- SrPd2GaSi (P4/nmm): MS-B86bl electronic density of states near the Fermi level (within about 0.4 eV) 0.549 states/eV per atom
- zinc-blende ZnSe (F-43m): r2SCAN meta-GGA bulk elastic modulus 66 GPa [experimental value: bulk modulus = 64.57 GPa]
- Ca3MgC (Pm-3m): DFT-LDA electronic density of states near the Fermi level (within about 0.4 eV) 0.933 states/eV per atom
- Sc4Ru2LiCu (P4/mmm), 1/1 superlattice: DFT (PBEsol) electronic density of states near the Fermi level (within about 0.4 eV) 0.586 states/eV per atom, isotropic shear modulus μ (Hill approximation) 41.56 GPa, Young's modulus (Voigt–Reuss–Hill average) 110.7 GPa, Hill-averaged Poisson ratio 0.332, speed of sound (longitudinal, polycrystalline) 5.376 km s⁻¹, transverse elastic wave velocity in the polycrystal 2.699 km s⁻¹
- HfZrCdC (C2/m), 2/2 superlattice: DFT (PBEsol) ΔEf -0.65 eV atom⁻¹
- ZnInAsS (R3m): HSE06 hybrid DFT ΔEf -0.55 eV atom⁻¹
- La2AgAuIn6 (P4mm), 1 + 1 superlattice: HSE06 hybrid DFT (remark: doubtful: differences from other cells or methods may come from unequal k-meshes, smearings or other settings) electronic density of states near the Fermi level (within about 0.4 eV) 0.267 states/eV per atom
- cubic LaAlO3 (Pm-3m): SevenNet-l3i5 (machine-learned potential) ΔEf -3.31 eV atom⁻¹ [experimental value: La2Al2O6 (R-3c): formation enthalpy = -3588 kJ/mol (298 K)]
- Cu3Ag3Al2 (Pmm2), 1 + 1 superlattice: rev-vdW-DF2 electronic density of states near the Fermi level (within about 0.4 eV) 0.311 states/eV per atom
- lanthanum lutetium oxide (P2/m), 1/1 superlattice: TPSS electron effective mass m* 0.47 mₑ
- LiBaCaCuO4 (Pmm2), 2/2 superlattice: HSE06 hybrid DFT calculated density 4.814 g/cm^3, average nearest-neighbor distance 2.058 Å, unit-cell parameter a 3.442 Å, lattice parameter b 5.586 Å, c lattice constant 11.19 Å, average nearest-neighbor distance around Ca (CN = 8) 2.566 Å
- LaPt4 (I4/mmm): DFT (PBEsol) electronic density of states near the Fermi level (within about 0.4 eV) 1.040 states/eV per atom
- Ga2VPO8 (P-4), 1 + 1 superlattice: HSE06 hybrid DFT absorption edge at α = 10 μm⁻¹ 5.547 eV, reflectivity R(λ = 589 nm) 5.208 %, refractive index at 589 nm 1.591, imaginary refractive index (589 nm) 0.000, refractive index at 193 nm 1.554, imaginary refractive index (193 nm) 0.169
- MoPt2 (I4/mmm): SevenNet-l3i5 (machine-learned potential) (remark: doubtful: it relaxed to a cell whose proportions differ from the given one's by over 8%) mean atomic volume 15.6 Å³/atom [experimental value: MoPt2 (Immm): volume = 15.06 Å³/atom (diffraction)]
- LuBiO4 (C2/c): SevenNet-l3i5 (machine-learned potential) ΔEf -2.03 eV atom⁻¹
- TlRbLi2Te2 (P4mm): r2SCAN meta-GGA orientationally averaged effective hole mass (harmonic average) 0.451 mₑ
- ordered Ta0.5Nb0.5PtSe3Te (P3m1), 1/1 superlattice: HSE06+D3(BJ) electronic density of states near the Fermi level (within about 0.4 eV) 0.282 states/eV per atom
- HfVTe4 (P-3m1), 1 + 1 superlattice: DFT-LDA net spin moment 0.13 μ_B/atom
- inverse Heusler Fe2CoGe: PET-OMat-S (machine-learned potential) ΔEf -0.17 eV atom⁻¹
- CrTi2HfN4 (Cm): HSE06 hybrid DFT (remark: doubtful) maximum atom-resolved spin moment 2.245 μB
- ZrTaNbN (P4mm), 1 + 1 superlattice: LAK ΔEf -0.89 eV atom⁻¹
- ordered Hg0.75Zn0.25Se0.25S0.25Te0.5 (P3m1), 1/1 superlattice: AM05 reflectivity R(λ = 589 nm) 32.63 %, refractive index at 589 nm 3.447, imaginary refractive index (589 nm) 0.832, refractive index at 193 nm 1.670, imaginary refractive index (193 nm) 1.954
- HfTi2AlN (Cmcm): vdW-DF3-opt2 electronic density of states near the Fermi level (within about 0.4 eV) 0.582 states/eV per atom
- MnRhZn2 (P4/mmm): r2SCAN meta-GGA mean atomic volume 13.8 Å³/atom